Within PET-OMat-S (machine-learned potential), CuCoCl3Br [P1] is found to have a K$_{0}$ of 6 GPa.
Cs4K2SbP [P-6m2] (+1% uniaxial strain along [0001]) was studied in GGA-PBEsol (remark: doubtful: the gap is so narrow that the bands may be inverted), where its m$_{e}$* equals 0.16 m0.
CaMgMo2N6 [P1] (+1% biaxial strain in the (010) plane) was studied in GGA-PBEsol (remark: doubtful: it relaxed to a cell whose proportions differ from the given one's by over 8%), where its harmonic average of the effective mass of holes over crystal directions equals 0.969 m0, its strain energy per atom equals 1.277 meV/atom and its average in-plane normal stress (+ tensile, − compressive) equals 1.644 GPa.
Within r2SCAN meta-GGA, Bi$_{2}$Ba$_{2}$O$_{7}$ [C2/m, No. 12] is found to have a calculated energy gap of 1.54 eV.
Within SCAN+rVV10, Hf$_{3}$SiO [Cmcm, No. 63] is found to have an average DOS within approximately ±0.2 eV of the Fermi level of 0.265 states/eV per atom.
Within r2SCAN meta-GGA, Ti3VRu2Si4 [Amm2] (+1.5% uniaxial strain along [010]) is found to have a magnetization M of 0.12 μB/atom.
WBi$_{2}$O$_{6}$ [Aea2, No. 41] was studied in HSE06 hybrid DFT, where its calculated energy gap equals 3.08 eV.
Mn3Ir4Ga [Pmmm] (-0.8% biaxial strain in the (001) plane) was studied in PBEsol+DMFT, where its largest lasting magnetic moment of any d shell in the paramagnetic regime equals 2.795 μB and its max. instantaneous d moment equals 3.162 μB.
ordered Ga$_{0.5}$Al$_{0.5}$As [C2/m, No. 12] was studied in PET-OMAD-S+D3(BJ) (machine-learned potential), where its Debye temperature from elastic constants equals 303.6 K.
Within r2SCAN+rVV10, TaTe$_{2}$ [P6$_{3}$/mmc, No. 194] is found to have a volume of 27.3 A^3/atom. Measurements on TaTe2 (C2/m) find a volume of 26.32 Å³/atom (diffraction).
Al$_{4}$Nb [I4/m, No. 87] was studied in PET-MAD-S 1.6 (machine-learned potential), where its volume equals 16.0 A^3/atom.
1T-TiSe$_{2}$ [P-3m1, No. 164] was studied in rev-vdW-DF2, where its enthalpy of formation equals -1.16 eV/atom.